DFT results

BaLa2HfO6 (P21/c), (001) surface, 13.1 Å film
functional: GGA-PBEsol
surface energy: 1.11 J/m2

orthorhombic GeS (Pnma), sheet, 2 layers
functional: r2SCAN+rVV10
electron affinity: 3.47 eV
experiment: GeS (Pnma): electron affinity 4.11 eV (photoemission ionisation energy minus band gap)

ferroelectric lithium tantalate (R3c), (11-20) facet, film 10.4 angstroms in thickness
functional: r2SCAN+rVV10
surface energy: 1.62 J/m2

cadmium hafnate (R3c), (11-20) facet, film 5.5 angstroms in thickness
functional: r²SCAN
surface energy: 1.28 J/m2

SnBaO2 (P21/c)
functional: SevenNet-l3i5 (machine-learned potential)
remark: without LO-TO splitting
highest zone-center phonon: 486 cm-1

Tl2GeCl3I3 (R3m)
functional: PET-OMat-S (machine-learned potential)
formation energy: -0.78 eV/atom

ordered Si0.5Ge1.5N2O (P1), neutral vacancy on the germanium sublattice (V(Ge)) (site 3 of 3), cell size N_atoms = 30
functional: PW91
remark: doubtful
calculated gap between filled and empty levels: 0.318 eV

ordered Zn0.5Cd0.5Se (P-4m2)
functional: r2SCAN+D4
bulk modulus: 26 GPa

titanium dioxide (Pnma), palladium replacing titanium (Pd(Ti)), 1 out of 8
functional: GGA-PBE
lattice constant a: 5.620 Å
lattice constant b: 3.751 Å
lattice constant c: 9.278 Å
mean distance from the doped site to its 5 nearest neighbours: 1.965 Å
change in volume per atom: -4.447 %

RbBSe3 (P21/c), (010) facet, film 6.1 angstroms in thickness
functional: MS2
electron affinity: 1.63 eV

ordered Hf0.5Zr0.5Br2Cl2 (P2)
functional: PBE0
calculated band gap: 4.80 eV

WSeTe, neutral vacancy on the selenium sublattice (V(Se)) in a sheet, cell size N_atoms = 36
functional: GGA-PBE
electron affinity: 3.67 eV

Pt2GeSi (Pmn21), (100) surface, 7.3 Å film
functional: GGA-PBE
work function: 4.75 eV

C14 Ni3W2Si, (10-10) facet, film 8.2 angstroms in thickness
functional: r²SCAN
density of states within about 0.2 eV of the Fermi level: 1.075 states/eV per atom

LuPd3 (Pm-3m), (111) surface, 9.3 Å film
functional: GGA-PBEsol
mean distance to the nearest neighbour: 2.792 Å
distance between the film's outermost nuclei: 6.871 Å
shortest distance between two atoms: 2.791 Å

Zr6CN3 (R3), fluorine replacing nitrogen (F(N)) (site 3 of 3), 1 out of 9
functional: SevenNet-0 (machine-learned potential)
substitution energy: -0.60 eV

AlBAs2 (R3m), (11-20) surface, 12.8 Å film
functional: GGA-PBE
calculated band gap: 0.15 eV

silica (Pna21)
functional: MACE-MPA-0+D3(BJ) (machine-learned potential)
volume: 14.5 Å³/atom
experiment: SiO2 (P3221): volume 12.56 Å³/atom (diffraction)

ordered Al0.25In0.75P (P-43m)
functional: WC
hole mass (harmonic mean over directions): 0.213 m_e
energy of mixing from AlP and InP in the F-43m structure: 7.961 meV/atom

rock salt lutetium bismuthide, (001) facet, film 12.3 angstroms in thickness
functional: vdW-DF-cx
calculated band gap: 0.00 eV
experiment: bulk LuBi (Fm-3m): band gap 0 eV (metallic, no gap)

ordered CdSe0.5S0.5 (P-4m2)
functional: GGA-PBE
energy of mixing from CdS and CdSe in the F-43m structure: 6.040 meV/atom

Pb2Cd2CuAu (F222)
functional: GGA-PBE
volume: 23.1 Å³/atom

NiCo2V3Si3 (P3m1), zinc replacing nickel (Zn(Ni)), 1 out of 4
functional: r²SCAN
remark: doubtful: it includes the strain energy of another functional's geometry
substitution energy: 1.96 eV

Si3Ge3N8 (Pm)
functional: LDA
volume: 11.3 Å³/atom